With PET-OMat-S (machine-learned potential), we obtain for tetragonal Cu₁₀CoNi (I4/mmm, #139) (remark: without LO-TO splitting) a top optical phonon of 257 cm-1.
With HSE06, we obtain for trigonal Cd₂MgS₂Te (P3m1, #156) a volume of 27.7 Å³/atom.
Calculations on theta-manganese mononitride (I4/mmm, #139) (+2.4% biaxial strain parallel to (001)) with r2SCAN yield a net moment of 0.00 μB/atom.
Experiment gives ScS (Fm-3m) a volume of 17.23 Å³/atom (diffraction). Calculations on hexagonal scandium monosulphide (ScS) (P-6m2, #187) with optB88-vdW yield a volume of 18.1 Å³/atom.
With LDA, we obtain for orthorhombic Ti₂Co₂Al (Immm, #71) a density of states within about 0.2 eV of the Fermi level of 0.732 states/eV per atom.
Experiment gives unstrained Ni0.75Au0.25 (alloy, Fm-3m) a saturation moment per atom of 0.32 μB (quenched solid solution, from saturation magnetisation extrapolated to 0 K). With HSE06, we obtain for cubic AuNi₃ (Pm-3m, #221) (using the AuCu₃ cell parameters) a net moment of 0.64 μB/atom.
With PBEsol, we obtain for tetragonal Pt₂Al₃ (I4/mmm, #139) (using the Ru₂Al₃ cell parameters) a lowest optical phonon at the zone centre (negative if imaginary) of 79.68 cm⁻¹.
Calculations on monoclinic AuAlSSe (Pm, #6) (using the InAlSSe cell parameters) with rVV10 (remark: doubtful: a control may not isolate what it is meant to, or may not be quite as described; without LO-TO splitting) yield a top optical phonon of 392 cm-1.
Calculations on Sc2SnO5 (Cmc21) with HSE12 (remark: without LO-TO splitting) yield a top optical phonon of 734 cm-1.
Calculations on GdLaO2 (C2/m) with WC yield a density of states within about 0.4 eV of the Fermi level of 0.511 states/eV per atom, a spin polarisation near the Fermi level of -27.94 % and a largest spin moment on one atom of 6.821 μB.
Calculations on orthorhombic CsRbCaFI₃ (Imm2, #44) with PBEsol yield an energy of formation of -2.14 eV/atom.
Calculations on orthorhombic Be₂C₃ (Pnnm, #58) with PBEsol+D3(BJ) yield a volume of 7.9 Å³/atom.